{"formula": "gamma-Si3N4", "sg": "Fd-3m", "case": "+0.8% uniaxial strain along [001]", "xc": "PBEsol", "lowest q = 0 optical phonon frequency ν_opt (minus sign if imaginary) [cm⁻¹]": 306.4, "average lattice thermal conductivity at 300 K [W m-1 K-1]": 113.9, "κL (⊥ c, 300 K) [W m-1 K-1]": 114.5, "c-axis κ_lat at 300 K [W m-1 K-1]": 112.8, "average lattice thermal conductivity of the isotopically pure crystal at 300 K [W m-1 K-1]": 117.2, "measured": "unstrained Si3N4 (P63/m): thermal conductivity 30 W/(m K) (ceramic, hot-pressed with sintering aids), thermal conductivity 69 W/(m K) (in the basal plane, 300 K); unstrained Si3N4 (β, P63/m): thermal conductivity 180 W/(m K) (along c, from thermal diffusivity)"}
{"formula": "rhombohedral ordered In0.5Ga0.5S", "sg": "R3m", "case": "uniaxial strain ε = +1% along [0001]", "xc": "PET-OMat-S+D3(BJ) (machine-learned potential)", "lowest q = 0 optical phonon frequency ν_opt (minus sign if imaginary) [cm⁻¹]": 22.37}
{"formula": "tetragonal Zn5Cu3", "sg": "P4/mmm", "xc": "PBEsol", "lowest q = 0 optical phonon frequency ν_opt (minus sign if imaginary) [cm⁻¹]": 71.95}
{"formula": "rhombohedral Mg2NiAg3", "sg": "R-3m", "case": "at the lattice parameters of Mg2NiCu3", "xc": "PBEsol", "lowest q = 0 optical phonon frequency ν_opt (minus sign if imaginary) [cm⁻¹]": -100.3}
{"formula": "monoclinic ordered AgInSe0.5S1.5", "sg": "C2", "case": "+0.5% equibiaxial strain in (001)", "xc": "HSE06", "lowest q = 0 optical phonon frequency ν_opt (minus sign if imaginary) [cm⁻¹]": 35.74}
{"formula": "HfO2", "sg": "C2/m", "xc": "PET-OMat-S (machine-learned potential)", "lowest q = 0 optical phonon frequency ν_opt (minus sign if imaginary) [cm⁻¹]": 121.7}
{"formula": "triclinic AlBr2I", "sg": "P-1", "xc": "r²SCAN+D3(BJ)", "lowest q = 0 optical phonon frequency ν_opt (minus sign if imaginary) [cm⁻¹]": 24.20}
{"formula": "D022 vanadium trialuminide", "case": "-0.5% equibiaxial strain in (110)", "xc": "HISS", "lowest q = 0 optical phonon frequency ν_opt (minus sign if imaginary) [cm⁻¹]": 238.7}